Simulation summary

| crystal | space group | case | theory | remark | volume [Å³/atom] | measured |
|---|---|---|---|---|---|---|
| IrNiSi2 | Pmn2_1 | +1.5% biaxial strain in the (001) plane | DFT (PBE) | - | 13.8 | - |
| Sr3ZrTi2O9 | Cmmm | -1.5% biaxial strain in the (001) plane | rigid-ion Morse (force field) | - | 12.6 | - |
| Hf2ZrTi2N5 | Imm2 | +0.8% biaxial strain in the (100) plane | DFT-LDA | - | 10.7 | - |
| MgCd2CoO4 | R3m | - | CHGNet 0.3.0 (machine-learned potential) | not the ground state | 14.5 | - |
| ordered AlAs0.5Sb0.5 | R3m | - | PET-OMat-S+D3(BJ) (machine-learned potential) | - | 25.9 | - |
| ordered Sn0.5Ge0.5Se | Pmc2_1 | - | DFT-LDA | - | 23.7 | - |
| FeZnTe2 | P-4m2 | - | rev-vdW-DF2 | - | 24.9 | - |
| CrTi2HfN4 | Pmmm | - | DFT (PBEsol) | - | 9.7 | - |
| GeSiN2O | Cm | -1% uniaxial strain along [100] | PET-MAD-S 1.6 (machine-learned potential) | - | 12.6 | - |
| ordered MoS1.5Te0.5 | P3m1 | +1% uniaxial strain along [11-20] | DFT-LDA | - | 18.7 | - |
| Fe3Rh | Fm-3m | - | MACE-MPA-0 (machine-learned potential) | - | 12.8 | - |
| Ge5C | P3m1 | - | DFT (PBEsol) | - | 19.2 | - |
| Nd2NiB10 | Pbam | - | DFT (PBE) | - | 10.2 | volume 10.14 Å³/atom (diffraction) |
| LiBaV2F11 | I4/m | - | PBE+U | - | 11.9 | - |
| Co2NiSn6 | P-3m1 | - | DFT-LDA | - | 18.8 | - |
| W2Mo2Se7Te | P3m1 | - | GFN1-xTB (tight binding) | - | 19.2 | - |